First-principles data

With DD-PBE0, we obtain for SnTiBa2O6 (space group C2/m) (lattice parameters set to Ba2PbSnO6 values) a computed electronic band gap of 3.71 eV. With r2SCAN, we obtain for Ca4Ta2O9 (space group P63/m) a lowest zone-centre optic mode frequency (negative when imaginary) of -77.60 cm-1, a mean electronic dielectric constant ε∞ of 3.509, a long-wavelength index of refraction (isotropic average) of 1.873 and a birefringence (ne − no) of -0.118. Calculations on Ga3PSb2 (space group I-4m2) with PET-OMat-S (machine-learned potential) yield a volume of 26.8 A^3/atom. Calculations on Zn5HgS3Se3 (space group P3m1) with BEEF-vdW yield a computed smallest direct gap of 0.754 eV. Calculations on YSc2AlN4 (space group Cmmm) (+3.6% biaxial strain in the (010) plane) with r2SCAN yield a longest Sc–neighbour distance in the first coordination sphere of 2.332 Å and a strain perpendicular to the (010) plane of -2.979 %. With HSE06, we obtain for RbIrS2 (space group R-3m) a computed electronic band gap of 2.30 eV. With MACE-MPA-0 (machine-learned potential), we obtain for AuSr2As (space group R-3m) a Voigt–Reuss–Hill shear modulus of 12.70 GPa, a Hill Young's modulus EH of 33.55 GPa, an elastic stiffness c11 of 58.19 GPa, an elastic stiffness c12 of 21.93 GPa, an elastic stiffness c13 of 25.03 GPa and an elastic stiffness c33 of 32.43 GPa. With HSE06, we obtain for Ga4AlN5 (space group I-4m2) (on the lattice of In4AlN5) a computed electronic band gap of 1.55 eV. In the lab, Al0.2Ga0.8N (alloy, wurtzite, P63mc) shows a band gap of 3.88 eV (film, 295 K, optical transmission). With r2SCAN+D3(BJ), we obtain for ZnCdMgSe2S (space group P1) (remark: doubtful: it includes the strain energy of another functional's geometry) an E_form of -1.06 eV atom⁻¹. With SCAN0, we obtain for Mo2ZrSe8 (space group P-3m1) a computed smallest direct gap of 1.449 eV. Calculations on MoVTi2C4 (space group R3m) with r2SCAN+SOC yield a N(E) within ~0.2 eV of EF of 0.444 states/eV per atom. Calculations on KScTe2 (space group P63/mmc) with LDA yield a me* of 0.54 m₀.